Computed values

## ZrSiO4 in P21
DFT (PBE) results
calculated bandgap energy: 4.42 eV
experiment: ZrSiO4 (phase not stated): band gap = 6.5 eV (approximate)

## CdZnSe2 in R3m
DFT (PBE) results
remark: without LO-TO splitting
highest phonon wavenumber at q = 0 (without LO–TO splitting): 198 cm^-1

## KNaH2S2 in Pm
DFT (PBE) results
heat of formation: -0.71 eV atom⁻¹

## Mo2SSe3, ultrathin sheet
DFT-LDA results
remark: doubtful
ionization potential (IP): 5.72 eV

## SnSSe in P-3m1
LDA (VWN) results
calculated bandgap energy: 0.43 eV
experiment: SnSSe (alloy, P-3m1): band gap = 1.59 eV (nanostructure, diffuse reflectance)

## InGa3P4 in R3m, -3% isotropic strain within the (0001) plane
DFT (PBEsol) results
average electron effective mass: 0.38 m0

## Na3TaSb2O9 in P-3m1
r2SCAN meta-GGA results
calculated E_g^dir: 3.030 eV

## SnSiO4 in Pmmm, under 5 GPa pressure
DFT (PBE) results
mean atomic volume: 10.2 Å3/atom

## CdAl2SiO6 in P-6m2
DFT (PBEsol) results
calculated bandgap energy: 0.00 eV

## Ga4N3Cl3, ultrathin sheet, uniaxial ε = -1% along the shortest lattice translation
DFT-LDA results
a-axis lattice constant: 3.194 angstrom
b-axis lattice constant: 16.14 angstrom
average nearest-neighbor distance ⟨d_NN⟩: 1.940 angstrom
vertical height h between the lowest and highest atoms: 5.532 angstrom
minimum distance from Cl to its nearest neighbors: 2.105 angstrom
maximum distance from Cl to its first-shell neighbors: 2.274 angstrom

## anatase-type ZrO2
DFT (PBEsol) results
mean atomic volume: 14.2 Å3/atom
experiment: ZrO2 (P21/c): volume = 11.73 Å³/atom (298 K, diffraction)

## Sb2SeTe2, ultrathin sheet, both in-plane lattice constants changed by +0.5%
HSE06@PBE results
calculated bandgap energy: 1.00 eV

## Sc6AlN7 in C2/m
DFT (PBE) results
calculated E_g^dir: 0.762 eV

## AsF5 in I4/m, +1% isotropic strain within the (001) plane
rev-vdW-DF2 results
remark: doubtful
mean atomic volume: 13.7 Å3/atom
experiment: unstrained AsF5 (P63/mmc): volume = 15.42 Å³/atom (diffraction)

## Al3SbAs2 in P3m1
DFT (PBEsol) results
mean atomic volume: 25.0 Å3/atom

## B3PAsSb in Cm
PET-OMat-S (machine-learned potential) results
remark: without LO-TO splitting
highest phonon wavenumber at q = 0 (without LO–TO splitting): 752 cm^-1